DFT results

As measured, YTaO4 (P2/c) has a formation enthalpy of -2067 kJ/mol (M' monoclinic, powder, 298 K, oxide melt solution calorimetry with literature oxide enthalpies).
Task: estimate the DFT-PBE result for M'-YTaO$_{4}$.
Answer: formation energy -3.35 eV/atom